Simulation summary

Within PBE+D3(BJ), ReVS4 (space group P-6m2) is found to have a density of 6.253 g/cm³, a mean distance to the nearest neighbour of 2.362 Å, a lattice constant a of 3.132 Å, a lattice constant c of 11.42 Å and a mean distance from the Re site to its 6 nearest neighbours of 2.394 Å.
NiGeS2 (space group P-3m1, #164) was studied in DFT (PBEsol), where its density equals 5.318 g/cm³, its mean distance to the nearest neighbour equals 2.420 Å, its lattice constant a equals 3.442 Å, its lattice constant c equals 5.948 Å and its mean distance from the Ge site to its 8 nearest neighbours equals 2.712 Å.
Within DFT (PBEsol), tetrataenite (NiFe) is found to have a density of 8.760 g/cm³, a mean distance to the nearest neighbour of 2.476 Å, a lattice constant a of 2.476 Å, a lattice constant c of 3.540 Å and a mean distance from the Ni site to its 12 nearest neighbours of 2.485 Å. Experimentally, it has a = 2.533, c = 3.582 Å (tetrataenite, X-ray diffraction). Experimentally, NiFe (tetrataenite, P4/mmm) has a density of 8.275 g/cm³ (calculated from cell).
TlAsGe2N4 (space group I-4, #82) was studied in DFT (PBEsol), where its density equals 7.238 g/cm³, its mean distance to the nearest neighbour equals 1.998 Å, its lattice constant a equals 5.154 Å, its lattice constant c equals 8.302 Å and its mean distance from the As site to its 4 nearest neighbours equals 2.293 Å.
Within DFT (PBEsol), LaIr3GeSi (space group P-6m2, #187) is found to have a density of 13.28 g/cm³ and a mean distance to the nearest neighbour of 2.595 Å.
W2Se3Te (space group Cm) was studied in rVV10, where its density equals 8.911 g/cm³, its mean distance to the nearest neighbour equals 2.605 Å, its lattice constant a equals 27.73 Å, its lattice constant b equals 3.413 Å, its lattice constant c equals 5.898 Å and its β of the conventional cell equals 102.1 °.
Within DFT (PBE), La2FeAlO6 (space group I4/m, #87) (-3% (110) biaxial strain) (remark: doubtful: the cells may be in different spin or electronic states, so their differences needn't come from the stated change) is found to have a density of 6.945 g/cm³, a mean distance to the nearest neighbour of 2.008 Å, a shortest distance from Fe to its first shell of neighbours of 1.897 Å, a longest distance from Fe to its first shell of neighbours of 1.982 Å and a strain normal to the (110) plane of 1.491 %.
Sn3Zr3C4Ge2 (space group P3m1, #156) was studied in rev-vdW-DF2, where its density equals 5.837 g/cm³, its mean distance to the nearest neighbour equals 2.267 Å, its lattice constant a equals 3.676 Å, its lattice constant c equals 20.02 Å and its mean distance from the Zr site to its first shell of neighbours equals 2.209 Å.
Within DFT (PBE), KNaSbNbO6 (space group F-43m, #216) (-1.5% (110) biaxial strain) is found to have a density of 4.967 g/cm³, a mean distance to the nearest neighbour of 2.136 Å, a shortest distance from O to its first shell of neighbours of 1.960 Å, a longest distance from O to its first shell of neighbours of 1.995 Å and a strain normal to the (110) plane of 0.982 %.
Within DFT (PBE), HfZrMoNb2N5 (space group Imm2, #44) is found to have a density of 9.251 g/cm³, a mean distance to the nearest neighbour of 2.191 Å, a lattice constant a of 3.129 Å, a lattice constant b of 4.418 Å, a lattice constant c of 16.14 Å and a mean distance from the Mo site to its 6 nearest neighbours of 2.244 Å.
InBN2 (space group Cm) was studied in rev-vdW-DF2, where its density equals 4.780 g/cm³, its mean distance to the nearest neighbour equals 1.674 Å, its lattice constant a equals 15.28 Å, its lattice constant b equals 2.797 Å, its lattice constant c equals 9.576 Å and its β of the conventional cell equals 128.5 °.
Within DFT (PBEsol), cubic perovskite strontium molybdenum trioxide is found to have a density of 6.218 g/cm³, a mean distance to the nearest neighbour of 2.141 Å, a lattice constant a of 3.955 Å and a mean distance from the Sr site to its 12 nearest neighbours of 2.796 Å. Measurements on it find a density of 6.12 g/cm³ (perovskite, from unit-cell volume) and a = 3.976 Å (cubic perovskite, X-ray powder diffraction).
2H-MoSSe was studied in r²SCAN+D3(BJ), where its density equals 6.005 g/cm³ and its mean distance to the nearest neighbour equals 2.445 Å.
Within DFT (PBE), NaAuCl2 (space group P3m1, #156) is found to have a density of 4.273 g/cm³, a mean distance to the nearest neighbour of 2.623 Å, a lattice constant a of 4.443 Å, a lattice constant c of 6.611 Å and a mean distance from the Au site to its 4 nearest neighbours of 2.637 Å.
gray arsenic was studied in DFT (PBE), where its density equals 5.503 g/cm³, its mean distance to the nearest neighbour equals 2.556 Å, its lattice constant a equals 3.818 Å, its lattice constant c equals 10.75 Å and its mean distance from the As site to its 3 nearest neighbours equals 2.556 Å. Experiment gives As (R-3m) a density of 5.72 g/cm³ (grey metallic (rhombohedral)) and a = 3.76, c = 10.548 Å (trigonal).
Within rev-vdW-DF2, rock-salt nickelous oxide (-1.5% (001) biaxial strain) (remark: not the ground state) is found to have a density of 7.028 g/cm³, a mean distance to the nearest neighbour of 2.045 Å, a shortest distance from Ni to its first shell of neighbours of 2.045 Å, a longest distance from Ni to its first shell of neighbours of 2.110 Å and a strain normal to the (001) plane of 1.630 %. Experiment gives unstrained NiO (Fm-3m) a density of 6.67 g/cm³ (slightly nickel-deficient).